Simulation summary

Calculations on TiTaHf₂O₈ (Pmm2) with WC yield a calculated bandgap energy of 0.00 eV.
With rev-vdW-DF2, we obtain for cadmium(II) chloride (R3̄m) (uniaxial strain ε = -0.75% along [11̄00]) a calculated direct gap Eg,dir of 3.483 eV. Measurements on unstrained CdCl2 (R-3m) find a band gap of 6.4 eV (single crystal, near-normal-incidence reflectance).
With PBE, we obtain for hexagonal vanadium diboride (uniaxial strain ε = +1.6% along [11̄00]) a V/N of 7.9 Å³/atom. Experiment gives unstrained VB2 (P6/mmm) a volume of 7.82 Å³/atom (diffraction).
Calculations on In₂NAs (R3m) with PBE yield a mean density of states in a window of roughly ±0.2 eV centred on EF of 0.195 states/eV per atom, a Fermi velocity averaged over the Fermi surface of 3.627 10⁵ m/s, a Drude plasma energy ħω_p averaged over directions of 1.998 eV, an intraband plasma frequency ωp (E ∥ ab) of 2.239 eV, a bulk resistivity × MFP, directional mean of 55.69 10⁻¹⁶ Ω m² and a basal-plane resistivity scaling figure of merit (ρ0λ) of 44.03 10⁻¹⁶ Ω m².
With GFN1-xTB (tight binding), we obtain for AlB₃N₄ (Imm2) (external pressure of 1.5 GPa) (remark: doubtful: it relaxed to a cell whose proportions differ from the given one's by over 8%) a wavenumber of the lowest-lying optical phonon at the Brillouin zone centre (negative if imaginary) of -326.0 cm-1.
Calculations on a sheet of Sb2Se3 (+1% biaxial strain in its plane) with MS2 yield an E_vac − E_CBM of 4.52 eV.
Calculations on Zn3SSe2 (P3m1) with PBEsol yield a wavenumber of the lowest-lying optical phonon at the Brillouin zone centre (negative if imaginary) of 48.45 cm-1, an average electronic part of the relative permittivity of 7.005 and an isotropically averaged refractive index n(λ → ∞) of 2.647.
With r²SCAN+D3(BJ), we obtain for W2Nb2Se7Te (Pm) (-3% biaxial strain in the (001) plane) a V/N of 20.8 Å³/atom.
With MACE-MPA-0 (machine-learned potential), we obtain for hafnium germanate (P321) (external pressure of 0.5 GPa) a V/N of 22.2 Å³/atom. As measured, HfGeO4 (I41/a) at ambient pressure has a volume of 10.34 Å³/atom (diffraction).
Calculations on VHf2NbO8 (I-4) with PBEsol (remark: without LO-TO splitting) yield a top zone-centre optical mode of 755 cm-1.
With r²SCAN+D3(BJ), we obtain for Nb₄S₅Se₃ (P3m1) ((0001) in-plane biaxial strain of +1%) a calculated bandgap energy of 0.00 eV.
With PBE, we obtain for LaPdRuSn2 (I-4m2) (+1.6% uniaxial strain along [001], other dimensions held) an average nearest-neighbor distance of 2.816 Å, a min. La–1NN distance of 3.485 Å and a longest center-to-vertex distance in the La coordination polyhedron of 3.669 Å.
With LDA (VWN), we obtain for SnCu₂Ag (R3̄m) (external pressure of 3 GPa) a calculated bandgap energy of 0.00 eV.
With r²SCAN, we obtain for Sc₃InO₆ (Pm) a V/N of 12.6 Å³/atom.
Calculations on CoAuNa₄O₅ (Cmcm) with PBE+U yield a V/N of 13.5 Å³/atom. Experiment gives CoAuNa4O5 (P21/m) a volume of 12.99 Å³/atom (diffraction).
Calculations on TiRuSr₂O₆ (I4/m) with PBE yield a net magnetization of 0.20 Bohr magnetons per atom.
With r²SCAN, we obtain for Pb3Sn3S5Se (Cm) (-4.5% biaxial strain in the (001) plane) a mean in-plane stress (negative in compression) of -2.875 GPa.
Calculations on ScLiNa₂F₆ (Fm3̄m) with PBEsol yield a D_calc of 2.843 g cm⁻³, an average nearest-neighbor distance of 2.136 Å, a lattice constant a of 7.910 Å and a mean bond length between the Li site and its 6 nearest neighbours of 1.968 Å.
With GFN1-xTB (tight binding), we obtain for Mo₃SnS₈ (Imm2) (remark: doubtful: it relaxed to a cell whose proportions differ from the given one's by over 8%) a V/N of 18.1 Å³/atom.
Calculations on zinc germanium nitride (P3m1) ((0001) in-plane biaxial strain of +1.5%) with PBEsol yield a V/N of 11.8 Å³/atom. In the lab, unstrained ZnGeN2 (Pna21) shows a volume of 11.40 Å³/atom (diffraction).
Calculations on BiGaLu₂O₆ (P6̄m2) with PBE yield a calculated direct gap Eg,dir of 2.955 eV.
Calculations on cubic indium(III) phosphide (F4̄3m) with PBE yield a calculated bandgap energy of 0.47 eV. Measurements on it find a band gap of 1.35 eV (sphalerite, at Γ).
With SevenNet-0 (machine-learned potential), we obtain for Pb2TiRuO6 (Fm-3m) a GH of 39.83 GPa, a Hill-averaged Young's modulus of 110.9 GPa, an elastic stiffness constant C11 of 259.2 GPa, an elastic stiffness constant C12 of 128.6 GPa, an elastic stiffness constant C44 of 28.27 GPa and a Poisson's ratio (Hill) of 0.393.
With PET-MAD-S 1.6 (machine-learned potential), we obtain for Bi₂Se (P3̄m1) ((101̄0) in-plane biaxial strain of +2%) a V/N of 32.5 Å³/atom.